Calculated properties

| formula | symmetry | case | method | remark | result | experiment |
|---|---|---|---|---|---|---|
| FeOCl-type ZrNBr | - | +1.6% isotropic strain within the (001) plane | r2SCAN+D3(BJ) | - | length of lattice vector a 3.668 angstrom; unit-cell parameter b 4.170 angstrom; c-axis length 8.579 angstrom; density ρ 4.685 g/cm^3; average nearest-neighbor distance 2.361 angstrom; minimum distance from Zr to its nearest neighbors 2.158 angstrom | ZrNBr (Pmmn): a = 4.116, b = 3.581, c = 8.701 Å (on the paper's own axes) |
| Ge2Bi2Te5 | R3m | - | rev-vdW-DF2 | - | length of lattice vector a 4.288 angstrom; c-axis length 53.95 angstrom; density ρ 6.965 g/cm^3; average nearest-neighbor distance 2.989 angstrom; minimum distance from Bi to its nearest neighbors 3.053 angstrom; maximum distance from Bi to its first-shell neighbors 3.290 angstrom | Ge2Bi2Te5 (trigonal, P-3m1): density 7.28 g/cm³ (87 K, calculated from lattice parameters) |
| VHf₃CN₃ | Amm2, #38 | spin-paired calculation | GGA-PBE | - | length of lattice vector a 3.171 angstrom; unit-cell parameter b 8.970 angstrom; c-axis length 6.311 angstrom; density ρ 11.85 g/cm^3; average nearest-neighbor distance 2.202 angstrom | - |
| CuPt-ordered In₂PAs | - | -1% strain applied along the [0001] axis | GGA-PBEsol | - | length of lattice vector a 4.241 angstrom; c-axis length 20.53 angstrom; density ρ 5.227 g/cm^3; average nearest-neighbor distance 2.564 angstrom; minimum distance from P to its nearest neighbors 2.538 angstrom; maximum distance from P to its first-shell neighbors 2.571 angstrom | - |
| K₂TeCl₆ | Fm3̄m, #225 | at p = 1 GPa | GGA-PBEsol | - | length of lattice vector a 9.866 angstrom; density ρ 2.894 g/cm^3; average nearest-neighbor distance 2.733 angstrom; mean bond length between the K site and its 12 nearest neighbours 3.489 angstrom | K2TeCl6 (K2PtCl6 type (J1_1), Fm-3m) at ambient pressure: a = 10.16 Å; K2TeCl6 (phase not stated) at ambient pressure: density 2.645 g/cm³ |
| SnHgSTe | P4/mmm, #123 | at p = 1.5 GPa | GGA-PBE | - | length of lattice vector a 4.115 angstrom; c-axis length 6.271 angstrom; density ρ 7.490 g/cm^3; average nearest-neighbor distance 2.910 angstrom | - |
| rhombohedral NbKO₃ | - | - | r²SCAN | - | length of lattice vector a 5.680 angstrom; c-axis length 6.985 angstrom; density ρ 4.594 g/cm^3 | NbKO3 (Amm2): density 4.59 g/cm³ (298 K) |
| TaCu₃Se₂S₂ | Cmm2, #35 | - | r²SCAN | - | length of lattice vector a 7.773 angstrom; unit-cell parameter b 8.023 angstrom; c-axis length 5.578 angstrom; density ρ 5.668 g/cm^3; average nearest-neighbor distance 2.351 angstrom | - |
| Co3PdSi4 | R3 | at 4 GPa | GGA-PBEsol | - | length of lattice vector a 6.287 angstrom; c-axis length 7.832 angstrom; density ρ 7.350 g/cm^3; average nearest-neighbor distance 2.321 angstrom; minimum distance from Co to its nearest neighbors 2.309 angstrom; maximum distance from Co to its first-shell neighbors 2.775 angstrom | - |
| In₆Se₅S | - | nanosheet | r²SCAN | - | length of lattice vector a 4.012 angstrom; unit-cell parameter b 20.83 angstrom; average nearest-neighbor distance 2.620 angstrom; z_max − z_min of the atomic positions 5.372 angstrom | - |
| SbTaAs₂Cl₂ | P3m1, #156 | at p = 4 GPa | PBE+D3(BJ) | - | length of lattice vector a 3.392 angstrom; c-axis length 12.47 angstrom; density ρ 6.996 g/cm^3; average nearest-neighbor distance 2.663 angstrom; minimum distance from Sb to its nearest neighbors 2.709 angstrom; maximum distance from Sb to its first-shell neighbors 2.908 angstrom | - |
| Pt₅S₇Se₃ | P3m1, #156 | -1.6% strain applied along the [11̄00] axis | rev-vdW-DF2 | - | length of lattice vector a 3.597 angstrom; c-axis length 25.13 angstrom; density ρ 8.387 g/cm^3; average nearest-neighbor distance 2.430 angstrom; minimum distance from S to its nearest neighbors 2.403 angstrom; maximum distance from S to its first-shell neighbors 2.424 angstrom | - |
| Ti₂MnAs₂O₁₀ | P2₁/c, #14 | - | PBE+U | - | length of lattice vector a 7.618 angstrom; unit-cell parameter b 7.832 angstrom; c-axis length 7.666 angstrom; β angle of the conventional unit cell 118.7 ° | - |
| Cd₃Ni₄Si₃ | Pm, #6 | - | GGA-PBEsol | doubtful | length of lattice vector a 5.468 angstrom | - |
| Al₂In₃BN₆ | Cm, #8 | - | GGA-PBE | - | length of lattice vector a 17.20 angstrom; unit-cell parameter b 3.278 angstrom; c-axis length 5.223 angstrom; density ρ 5.563 g/cm^3; average nearest-neighbor distance 1.855 angstrom; β angle of the conventional unit cell 91.37 ° | - |
| Ga₂InP₃ | P3m1, #156 | -1.2% isotropic strain within the (112̄0) plane | GGA-PBE | - | length of lattice vector a 3.970 angstrom; c-axis length 9.715 angstrom; density ρ 4.306 g/cm^3; average nearest-neighbor distance 2.391 angstrom; minimum distance from Ga to its nearest neighbors 2.355 angstrom; maximum distance from Ga to its first-shell neighbors 2.425 angstrom | - |
| InCuAg | Imm2, #44 | at p = 3 GPa | GGA-PBEsol | - | length of lattice vector a 3.283 angstrom; unit-cell parameter b 3.285 angstrom; c-axis length 8.902 angstrom; density ρ 9.900 g/cm^3; average nearest-neighbor distance 2.706 angstrom; mean bond length between the In site and its 14 nearest neighbours 2.948 angstrom | - |
| oP10-FeB₄ | - | -3% isotropic strain within the (010) plane | GGA-PBEsol | - | length of lattice vector a 4.334 angstrom; unit-cell parameter b 5.342 angstrom; c-axis length 2.902 angstrom; density ρ 4.897 g/cm^3; average nearest-neighbor distance 1.759 angstrom; minimum distance from B to its nearest neighbors 1.705 angstrom | FeB4 (Pnnm): a = 4.579, b = 5.298, c = 2.999 Å (diffraction, on the paper's own axes) |
| Ni₄SrGe₂ | I4/mcm, #140 | - | GGA-PBE | - | length of lattice vector a 7.614 angstrom; c-axis length 7.308 angstrom | - |
| Cd2LaTaN4 | I-4m2 | at 3 GPa | GGA-PBEsol | - | length of lattice vector a 4.516 angstrom; c-axis length 10.76 angstrom; density ρ 9.096 g/cm^3; average nearest-neighbor distance 2.197 angstrom; minimum distance from La to its nearest neighbors 2.351 angstrom; maximum distance from La to its first-shell neighbors 2.631 angstrom | - |
| Cu4Ag2GaSn | Amm2 | +1% biaxial strain in the (010) plane | r²SCAN | - | length of lattice vector a 4.326 angstrom; unit-cell parameter b 6.118 angstrom; c-axis length 8.966 angstrom; density ρ 9.214 g/cm^3; average nearest-neighbor distance 2.601 angstrom; minimum distance from Ag to its nearest neighbors 2.596 angstrom | - |
| ZnMg₅O₆ | C2/m, #12 | +0.75% isotropic strain within the (010) plane | GGA-PBE | - | length of lattice vector a 15.77 angstrom; unit-cell parameter b 3.005 angstrom; c-axis length 5.258 angstrom; density ρ 3.997 g/cm^3; average nearest-neighbor distance 2.129 angstrom; minimum distance from O to its nearest neighbors 2.116 angstrom | - |
| MoNbN₂ | P3̄m1, #164 | +2% strain applied along the [0001] axis | GGA-PBE | - | length of lattice vector a 2.883 angstrom; c-axis length 5.882 angstrom; density ρ 8.507 g/cm^3; average nearest-neighbor distance 2.211 angstrom; minimum distance from Nb to its nearest neighbors 2.240 angstrom; maximum distance from Nb to its first-shell neighbors 2.240 angstrom | - |
| SnTi₂PbO₆ | P4/mmm, #123 | at p = 1.5 GPa | GGA-PBEsol | - | length of lattice vector a 3.902 angstrom; c-axis length 7.802 angstrom; density ρ 7.238 g/cm^3; average nearest-neighbor distance 2.109 angstrom | - |